Compound & Space group & System & Method & Remark & Calculated E$_{gap}$ [eV] & experimental value \\
\hline
(1 0 0) orthorhombic Ga$_{2}$InAs$_{3}$ surface & #44 & film thickness 8.1 Å & DFT (PBEsol) & - & 0.94 & - \\
beta-carborundum & - & - & B3LYP & - & 3.01 & band gap 2.3 eV \\
hcp Ag & P63/mmc & (10-10) surface, 12.3 Å film & revPBE & - & 0.00 & bulk Ag (Fm-3m): band gap 0 eV (a metal, no gap) \\
monoclinic GaIn$_{2}$Se$_{2}$S & #8 & two-dimensional (2D) nanosheet, 1L & HSE06@PBE & - & 2.32 & - \\
Y2Ga3Al3N8 & Pm & - & DFT (PBEsol) & - & 2.27 & - \\
TiSnP2N6 & Imm2 & - & hybrid DFT (HSE06) & - & 2.11 & - \\
monoclinic BiSbSeTe$_{2}$ & #6 & two-dimensional (2D) nanosheet, 1L & hybrid DFT (HSE06) & - & 1.21 & - \\
triclinic Re$_{3}$Te$_{2}$Se$_{2}$Br & #2 & two-dimensional (2D) nanosheet, 1L & HSE06@PBE & - & 1.29 & - \\
(1 1 0) cubic FeRu$_{2}$Si surface & #225 & film thickness 4.2 Å & DFT (PBE) & - & 0.00 & - \\
monoclinic CrMoO$_{5}$S & #6 & - & r²SCAN+rVV10 & - & 1.39 & - \\
monoclinic ordered BiSbSe$_{1.5}$S$_{1.5}$ & #6 & - & r²SCAN+D3(BJ) & - & 0.39 & - \\
cubic zinc monoxide (ZnO) & #216 & (1 1 0) face, film thickness 9.7 Å & DFT (LDA) & - & 1.12 & bulk ZnO (zinc blende, F-43m): band gap 3.27 eV \\
PtZrSn$_{2}$Te$_{2}$S$_{2}$Se$_{4}$ & - & two-dimensional (2D) nanosheet & HSE06@PBE & - & 0.53 & - \\
cubic cupric telluride (CuTe) & #225 & (1 1 0) face, film thickness 3.8 Å & DFT (r2SCAN) & - & 0.00 & - \\
(11$\bar{2}$0) monoclinic ordered In$_{0.6}$Ga$_{0.4}$As surface & #8 & film thickness 4.2 Å & DFT (PBEsol) & - & 1.49 & - \\
(0 1 0) monoclinic Si$_{2}$GeN$_{4}$ surface & #11 & film thickness 5.9 Å & GLLB-SC & - & 3.52 & - \\
molybdic anhydride-II & #11 & - & rev-vdW-DF2 & - & 1.76 & MoO3 (Pnma): band gap 2.9 eV (direct) \\
3R-MoSSe & R3m & - & DFT (LDA) & - & 0.61 & MoSSe (Janus 1H monolayer, P3m1): optical gap 1.75 eV (monolayer, 77 K, photoluminescence) \\
MgCdZn2O4 & Amm2 & (010) surface, 3.9 Å film & DFT (PBEsol) & - & 0.00 & - \\
trigonal ordered Sn$_{0.5}$Si$_{4.5}$C & #143 & - & HSE06@PBE & - & 1.20 & - \\
SnGeSi6O16 & C2/m & - & DFT (r2SCAN) & doubtful & 4.44 & - \\
monoclinic ordered Sb$_{2}$S$_{1.5}$Te$_{1.5}$ & #12 & - & DFT (PBEsol) & - & 0.00 & - \\
(1 1 0) L21 SnNi$_{2}$Mg surface & - & film thickness 4.4 Å & revPBE & - & 0.00 & - \\
Hf2Zr2S4Te3Se & - & sheet & DFT (PBEsol) & - & 0.00 & - \\